## yttrium phosphide YP (Fm-3m)
PBEsol results
density: 4.527 g/cm³
mean distance to the nearest neighbour: 2.802 Å
lattice constant a: 5.603 Å
mean distance from the P site to its 6 nearest neighbours: 2.802 Å
observed: density 4.32 g/cm³ (X-ray), a = 5.661 Å (X-ray diffraction)

## Al$_{6}$N$_{3}$PAs$_{2}$ (Cm), -3% strain applied along the [001] axis
PBEsol results
energy relative to the unstrained cell: 5.288 meV/atom
uniaxial stress, positive in tension: -3.647 GPa

## Cd$_{5}$S$_{3}$Se$_{2}$ (R3m)
LDA results
formation energy: -0.61 eV per atom

## B1 ScN
PBE results
remark: without LO-TO splitting
highest zone-center phonon frequency: 286 cm⁻¹
observed: ScN (Fm-3m): highest zone-centre phonon 340.7 cm⁻¹ (film, spectroscopic ellipsometry)

## KSb2 (Fd-3m)
MACE-MPA-0 (machine-learned potential) results
volume: 32.3 Å³ per atom

## ordered In0.25Ga0.25Al0.5As0.25Sb0.75 (Pm), uniaxially strained by +1% along [010]
r2SCAN results
energy relative to the unstrained cell: 0.747 meV/atom
uniaxial stress, positive in tension: 0.833 GPa

## intermetallic NaZn$_{2}$In$_{2}$ (I4/mmm)
PBEsol results
density of states within about 0.2 eV of the Fermi level: 0.326 states/eV per atom

## hafnium zirconium niobium sulfide HfZrNb$_{2}$S$_{8}$ (C2/m)
r2SCAN results
volume: 21.6 Å³ per atom

## AgMgBO$_{3}$ (P6$_{3}$/mmc)
PBEsol results
remark: doubtful
hole mass (harmonic mean over directions): 1.236 m_e

## Pt$_{3}$S$_{2}$Se$_{4}$ (Cm), +1% strain applied along the [001] axis
GFN1-xTB (tight binding) results
remark: doubtful: it relaxed to a cell whose proportions differ from the given one's by over 8%
density of states within about 0.2 eV of the Fermi level: 0.074 states/eV per atom
energy relative to the unstrained cell: 0.019 meV/atom
uniaxial stress, positive in tension: 0.038 GPa

## CSi$_{3}$ (C2/m)
PBE results
density: 2.548 g/cm³
mean distance to the nearest neighbour: 2.018 Å
lattice constant a: 13.04 Å
lattice constant b: 3.655 Å
lattice constant c: 5.871 Å
β of the conventional cell: 116.2 °

## titanium platinum selenide TiPt$_{2}$Se$_{6}$ (P-3m1), (0001) biaxial strain, ε = +2.4%
rev-vdW-DF2 results
calculated band gap: 0.00 eV